DFT results

Compound  Symmetry  experiment  Method  V/N [Å³ per atom]
LaZnO  R-3m, #166  -  r²SCAN  20
ScHfCAs  P63mc  -  r²SCAN+rVV10  16
Rb2Zn5Sb4  Cmcm, #63  volume = 26.49 Å³/atom (200 K, diffraction)  HSE06  27
Cu3ZnGa3  R-3m, #166  -  r²SCAN  14
Cs3SrSiS4I  C2/c, #15  -  r²SCAN  36
MnPt3O8  Pmc2_1, #26  -  HSE06  11
Ru2OsGa3Al3  P4/nmm, #129  -  r²SCAN  14
Sc2B2C  R-3m, #166  -  r²SCAN  11
Ti2Nb2Te  P4/nmm, #129  -  r²SCAN+rVV10  20
LuGa(BO3)2  R-3, #148  -  r²SCANh  10
CuSbTeSe  Cmc2_1, #36  -  HSE06  28
IrMo2O6  P4_2/mnm, #136  -  SCAN  11
ReO3-type tungsten trioxide  -  WO3 (P21/c): volume = 13.22 Å³/atom (diffraction)  r²SCAN+U  14
Ba6Sn2NCl  P21/c  -  HSEsol  37
LiMgNb3O6  P6_322, #182  -  r²SCAN  11
Li4ZnP2  R3m, #160  -  r²SCAN+rVV10  14